Simulation summary

monoclinic Ni3Mn3Te2O16 (Cm); HSE06; maximum magnitude of the atomic-sphere moment μ(Mn) 2.65 Bohr magnetons; maximum magnitude of the atomic-sphere moment μ(Ni) 1.67 Bohr magnetons; maximum magnitude of the atomic-sphere moment μ(O) 0.13 Bohr magnetons
orthorhombic NbVO4 (Cmm2); r²SCAN+U; magnitude of CQ(V) 10.4 MHz; highest-frequency V NQR line 2.21 MHz
cubic Ra2CmOsO6 (Fm-3m), Os-189 Moessbauer spectrometry; r2SCAN; Os Mössbauer isomer shift with respect to the ¹⁸⁹Ir source -0.02 mm/s; quadrupole coupling eQV_zz at the Os site 0.00 mm/s
monoclinic MnPt4 (C2/m); r2SCAN (remark: metallic, and in good metals electrons carry most of the heat); B/G 2.71; longitudinal acoustic velocity 4.35 km s⁻¹; S-wave velocity VS 2.16 km s⁻¹; vm 2.43 km s⁻¹; characteristic Debye temperature Θ 292 K; glass limit of κ_lat 0.79 W/m-K
tetragonal Y2Ni4Ga3Si (P-4m2); r2SCAN; product of resistivity and electron mean free path along the least favourable axis 20.6 ×10⁻¹⁶ Ω m²; transport spin polarisation 14 %
trigonal CuTaNbS4 (P3m1); r²SCAN+rVV10; barycentre of the filled part of the S 3p band referenced to the Fermi energy -3.97 eV
Nb2MoGe6 (C222); r2SCAN; Ge–Ge nearest-neighbor distance 2.64 angstrom; shortest Mo–Ge bond length 2.64 angstrom; shortest Nb–Ge bond length 2.67 angstrom
tetragonal EuZn11 (I41/amd); r2SCAN; bulk modulus B 86 GPa
TcH2Br6 (C2/c); r²SCAN+rVV10; Weiss temperature -3.1 K
triclinic C12H12N2O16Yb2 (P-1); r²SCAN+rVV10; atomic volume 10 Å3/atom; vs expt.: volume 9.95 Å³/atom (298 K, diffraction)
orthorhombic ordered Ta0.5Nb0.5CuAl (Amm2); r2SCAN; D(EF) 0.45 per eV per atom
rhombohedral Ta2CSb2 (R-3m); r²SCAN+rVV10; imaginary dielectric function ε2 (interband only) at 3 eV 18; imaginary dielectric function ε2 (interband only) at 5 eV 8.5
Pr3ReO7 (Cmcm); r2SCAN; MFA critical temperature neglecting the 4f magnetic moments 294 K; Curie–Weiss temperature excluding 4f moments -259 K
rhombohedral Cs3Ho3PuS8 (R-3m); r²SCAN+rVV10 shifted to the HSE06 gap; n⊥c (λ = 589 nm) 2.48; refractive index along the c axis at 589 nm 2.13
orthorhombic BeSiO3 (Ibam); r2SCAN; ΔEf -3.0 eV/atom
AgNO3 (R-3c); r²SCAN+SOC; magnitude of the valence-band spin splitting 0.00 meV; linear-in-k valence-band spin-splitting parameter 0.00 eV Å; SOC-induced conduction-band spin splitting 0.00 meV; spin-splitting strength α in the conduction band 0.00 eV Å